- PdAu2In (space group P4/mmm): hybrid DFT (HSE06) cell volume per atom 17.5 Å³ per atom
- Cr5Mn (space group Cmmm): DFT (PBEsol) spin polarization near the Fermi level 6.27 %
- VMn2Al (space group I4/mmm): DFT (r2SCAN) (remark: doubtful) a-axis lattice constant 4.283 angstrom, unit-cell edge length c 6.053 angstrom, crystallographic density Dx 5.618 g/cm3, average distance from each atom to its closest neighbor 2.622 angstrom, average distance from Al to its 8 nearest neighbors 2.622 angstrom
- MgCd3SeTe3 (space group R3m): DFT (PBEsol) elastic constant C13 28.02 GPa, elastic constant C33 66.69 GPa, elastic constant C44 12.10 GPa, Poisson's ratio νH in the Hill approximation 0.348, longitudinal sound velocity vl (polycrystalline) 3.373 km/s, transverse sound velocity vt of the polycrystalline aggregate 1.629 km/s
- InGa3As4 (space group Pmm2), -1% (010) biaxial strain: PET-OMAD-S (machine-learned potential) cell volume per atom 23.7 Å³ per atom
- Cd2Si2AsP3 (space group C2): DFT (r2SCAN) (remark: without LO-TO splitting) highest phonon wavenumber at q = 0 (without LO–TO splitting) 475 cm⁻¹
- Cu4HfTe4 (space group I-42m): PET-OMAD-S (machine-learned potential) polycrystalline shear modulus in the Voigt-Reuss-Hill approximation 26.12 GPa, Young's modulus E in the Hill approximation 68.04 GPa, elastic constant C11 80.58 GPa, elastic constant C12 40.73 GPa, elastic constant C13 45.83 GPa, elastic constant C33 92.98 GPa
- Rb2TeBr4I2 (space group I4/m): hybrid DFT (HSE06) (remark: without LO-TO splitting) highest phonon wavenumber at q = 0 (without LO–TO splitting) 180 cm⁻¹
- Cd2SnO4 (space group C2/m): DFT (LDA) cell volume per atom 13.0 Å³ per atom [measured: Cd2SnO4 (Pbam): volume 12.51 Å³/atom (diffraction)]
- VMnIrNi (space group Pmmm), +2% uniaxial strain along [100], other dimensions held: DFT (r2SCAN) (remark: doubtful) magnetic moment 0.61 μB per atom
- 3R-WSe2, +1% (0001) biaxial strain, out-of-plane dimension fixed: RS-DDH calculated min. direct gap 1.873 eV [measured: unstrained WSe2 (P63/mmc): smallest direct gap 1.62 eV (300 K, piezoreflectance)]
- Cu2NiPbO4 (space group P2/m), keeping the Cu2NiSnO4 lattice: PBEsol+SOC magnetic moment 0.25 μB per atom
- In2PdNi (space group P4/mmm): PET-OMat-S (machine-learned potential) bulk modulus 110 GPa
- MgHg3Te4 (space group P-4m2): DFT (r2SCAN) cell volume per atom 35.0 Å³ per atom
- LiHfRhSi (space group F-43m): vdW-DF3-opt1 cell volume per atom 14.3 Å³ per atom
- Ta2CN (space group P3m1): hybrid DFT (HSE06) (remark: without LO-TO splitting) highest phonon wavenumber at q = 0 (without LO–TO splitting) 696 cm⁻¹